Simulation summary

Crystal; Symmetry; Case; Method; Remark; Calculated electronic band gap [eV]; experiment
MgZn3Te4; P-43m; -; vdW-DF3-opt2; -; 1.24; MgZn3Te4 (alloy, F-43m): band gap 2.4 eV (UV-vis-NIR transmittance)
SbSO; I4/mmm; +2% [110] uniaxial strain; HSE06; doubtful; 0.31; -
Sr4Zr3PbO12; Im-3m; -; evGW0@PBEsol; -; 4.14; -
InBN2; P-4m2; -1.5% biaxial strain in the (110) plane; HSE06; -; 2.05; -
TaPt2Ag; P4/mmm; in the HfPt2Ag lattice; HSE06; -; 0.00; -
BiAlSb2S6; R3m; -; r²SCAN+D3(BJ); -; 0.97; -
Ga2Al2AsN3; P3m1; -; HSE06; -; 0.00; -
SnHfSiGeO7; P1; -2.4% [001] uniaxial strain; sX-LDA; -; 3.79; -